{"formula": "GaCrF6", "sg": "R-3, #148", "xc": "HSE06", "maximum site-projected spin moment [μB]": 2.858}
{"formula": "GeSi8C", "sg": "R3m, #160", "xc": "r2SCAN+SOC", "average DOS within approximately ±0.2 eV of the Fermi level [states/eV per atom]": 0.035}
{"formula": "Ag3PS4", "sg": "I-42m, #121", "case": "(001) plane strained biaxially by -3%, remaining dimensions unchanged", "xc": "evGW@r2SCAN", "theoretical band gap [eV]": 2.49, "expt.": "unstrained Ag3PS4 (Pmn21): optical gap 2.43 eV (at room temperature, by diffuse reflectance)"}
{"formula": "C5H4N2Se2", "sg": "P21/m, #11", "case": "P = 0.5 GPa", "xc": "HSE06+D3(BJ)", "V/N [A^3/atom]": 11.3}
{"formula": "Ir4Cr4Mn", "sg": "Imm2, #44", "xc": "MACE-MPA-0 (machine-learned potential)", "remark": "not the ground state", "V/N [A^3/atom]": 13.2}
{"formula": "Mn5Ga2Ge", "sg": "I-4m2", "case": "+2% biaxial strain in the (001) plane", "xc": "HSE12s", "remark": "not the ground state; doubtful: the result may owe much to the strain of another method's geometry", "average DOS within approximately ±0.4 eV of the Fermi level [states/eV per atom]": 0.395, "maximum site-projected spin moment [μB]": 4.187}
{"formula": "NbAu3Te4", "sg": "P-42m, #111", "xc": "optB88-vdW", "remark": "doubtful: it includes the strain energy of another functional's geometry", "formation enthalpy [eV per atom]": -0.03}
{"formula": "YAu3O6", "sg": "C2/m", "xc": "r2SCAN", "formation enthalpy [eV per atom]": -1.17}